When magnesium tin phosphide (MgSnP2) (I-42d) is calculated with r²SCAN+rVV10, the bulk elastic modulus is 64 GPa.

We ran r²SCAN+rVV10 on phosphonium bromide (PH4Br) (P4/nmm) and found that its bulk elastic modulus is 21 GPa.

We ran r²SCAN+rVV10 on ordered Mg0.25Cd0.25Zn0.5Te (I-42m) and found that its bulk elastic modulus is 46 GPa.

As measured, Ca2SnO4 (Pbam) has a bulk modulus of 125 GPa (orthorhombic Pb2PtO4-type, 300 K, high-pressure synchrotron powder XRD). When calcium orthostannate (Ca2SnO4) (Pbam) is calculated with r2SCAN meta-GGA, the bulk elastic modulus is 132 GPa.

As measured, SiO2 (amorphous, vitreous silica) has a bulk modulus of 37.4 GPa (298 K). We ran r2SCAN meta-GGA on pyrite-type silica (Pa-3) and found that its bulk elastic modulus is 351 GPa.

We ran r2SCAN meta-GGA on CaGd2O4 (Fd-3m) and found that its bulk elastic modulus is 114 GPa.

When Si7C (P-43m) is calculated with r2SCAN meta-GGA, the bulk elastic modulus is 113 GPa.

We ran r2SCAN meta-GGA on ordered Ba0.8Sr0.2O (I4/m) and found that its bulk elastic modulus is 78 GPa.